DFT results

Formula & Symmetry & Case & Method & Remark & Result & experiment \\
\hline
Ni$_{4}$SnBiSb$_{2}$ & Pmm2, orthorhombic & m/n superlattice, m = 1, n = 1 & PBEsol & - & volume 17 Å³ per atom & - \\
Hf$_{3}$Zr$_{3}$Ru$_{4}$Ir$_{2}$ & P4/mmm, tetragonal & m/n superlattice, m = 1, n = 1 & HSE06 & - & formation energy -0.9 eV per atom & - \\
Sr3NBi & P63/mmc & - & LDA & - & volume 28 Å³ per atom & - \\
Bi2Se2ICl & P3m1 & 2 + 2 superlattice & r²SCAN+D3(BJ) & - & density 6.346 g/cm³; mean distance to the nearest neighbour 2.926 Å; lattice constant a 4.163 Å; lattice constant c 25.75 Å; mean distance from I to its 3 nearest neighbours 3.243 Å; mean distance from Cl to its 3 nearest neighbours 2.934 Å & - \\
Zn4CuCaBaGe3 & No. 25 & 1/1 superlattice & r2SCAN & - & mean distance from Ba to its 16 nearest neighbours 3.414 Å & - \\
SrLiCuO$_{2}$ & P$\bar{4}$m2, tetragonal & m/n superlattice, m = 2, n = 2 & rSCAN & - & electron effective mass 0.52 electron masses & - \\
BaSrZn$_{2}$Si$_{2}$ & P4mm, tetragonal & - & PBEsol & - & theoretical band gap 0.0 eV & - \\
KBaP & F-43m & - & PBEsol & - & formation energy -0.7 eV per atom & - \\
AgCuAlGaSe$_{2}$Te$_{2}$ & P2, monoclinic & m/n superlattice, m = 2, n = 2 & HSE06 & - & formation energy -0.6 eV per atom & - \\
Mg2Zn2Cd2S4TeSe & Cm & 2 + 2 superlattice & MACE-MPA-0 (machine-learned potential) & - & volume 25 Å³ per atom & - \\
ordered CuAl$_{0.5}$In$_{0.5}$Br$_4$ & C2, monoclinic & 2 + 2 superlattice & PBEsol & - & volume 30 Å³ per atom & - \\
BaSrCd$_{2}$Bi$_{2}$H$_{2}$ & P4mm, tetragonal & m/n superlattice, m = 1, n = 1 & HSE06 & - & onset of strong absorption (10 per μm) 2.005 eV; reflectance at 589 nm 41.87 %; refractive index at 589 nm 4.578; refractive index at 193 nm 0.927; extinction coefficient at 193 nm 1.798 & - \\
Ge$_{2}$AsP & Amm2, orthorhombic & m/n superlattice, m = 3, n = 3 & LDA & doubtful: the k-mesh, or the interpolation on it, may be too coarse & density of states within about 0.4 eV of the Fermi level 0.245 states/eV per atom & - \\
Na$_{2}$ZnFeF$_{6}$ & Amm2, orthorhombic & m/n superlattice, m = 2, n = 2 & HSE06 & - & largest spin moment on one atom 3.730 μB & - \\
Fe$_{3}$AlSiGe & P4/mmm, tetragonal & m/n superlattice, m = 1, n = 1 & PET-OMat-S (machine-learned potential) & - & formation energy -0.3 eV per atom & - \\
B11 TiAu & - & - & LDA & doubtful: it includes the strain energy of another functional's geometry & formation energy -0.5 eV per atom & - \\
Zr$_{2}$V$_{3}$W & R$\bar{3}$m, rhombohedral & - & r2SCAN & - & volume 17 Å³ per atom & - \\
FeCoPt$_{2}$Ni$_{2}$ & P$\bar{6}$m2, hexagonal & m/n superlattice, m = 2, n = 2 & PBEsol & - & magnetic moment 1.1 μB per atom & - \\
MoTaO4 & P2/m & - & HSE06+D3(BJ) & - & magnetic moment 0.5 μB per atom & - \\
TaVIr$_{2}$ & P4/mmm, tetragonal & m/n superlattice, m = 1, n = 1 & AM05 & doubtful: it includes the strain energy of another functional's geometry & formation energy -0.5 eV per atom & - \\
Ga$_{4}$Se$_{4}$TeS & Pmm2, orthorhombic & m/n superlattice, m = 2, n = 2 & r2SCAN & - & onset of strong absorption (10 per μm) 3.002 eV; reflectance at 589 nm 21.83 %; refractive index at 589 nm 2.754; extinction coefficient at 589 nm 0.000; refractive index at 193 nm 2.026; extinction coefficient at 193 nm 1.978 & - \\
Pd$_{2}$B & Pnnm, orthorhombic & - & HSE06 & - & theoretical band gap 0.0 eV & - \\
MgPb2SnSe4 & C2/m & - & PBEsol & doubtful: the gap is so narrow that the bands may be inverted & electron effective mass 0.20 electron masses & - \\
NaLiTi2S4 & P21/m & 2 + 2 superlattice & r2SCAN & - & volume 17 Å³ per atom & - \\
PtMg$_{3}$ & Pm$\bar{3}$m, cubic & - & PET-OMat-S (machine-learned potential) & - & volume 18 Å³ per atom & PtMg3 (P63/mmc): volume = 18.87 Å³/atom (diffraction) \\
CoPdNi2 & R-3m & - & PBEsol & - & density of states within about 0.4 eV of the Fermi level 1.231 states/eV per atom; spin polarisation near the Fermi level -60.92 %; largest spin moment on one atom 1.785 μB & - \\
CsScO$_{2}$ & R$\bar{3}$m, rhombohedral & - & HSE06 & - & volume 16 Å³ per atom & - \\
NiPtGe$_{4}$ & P2/m, monoclinic & m/n superlattice, m = 1, n = 1 & PBEsol & - & transverse speed of sound in a polycrystal 2.489 km/s; elastic Debye temperature 327.0 K & - \\
WCo$_{4}$Pt & F$\bar{4}$3m, cubic & - & PET-OMat-S (machine-learned potential) & - & volume 12 Å³ per atom & - \\
Mn$_{2}$Al$_{4}$GaGe & P$\bar{6}$m2, hexagonal & m/n superlattice, m = 1, n = 1 & PBEsol & - & volume 14 Å³ per atom & - \\
Sc$_{4}$AuAg$_{2}$Cd & R$\bar{3}$m, rhombohedral & - & PBEsol & - & formation energy -0.5 eV per atom & - \\
rock-salt YN & Fm$\bar{3}$m, cubic & - & r2SCAN & - & density 5.823 g/cm³; mean distance to the nearest neighbour 2.448 Å; lattice constant a 4.896 Å; mean distance from Y to its 6 nearest neighbours 2.448 Å & density = 5.89 g/cm³ (X-ray density), a = 4.894 Å (diffraction) \\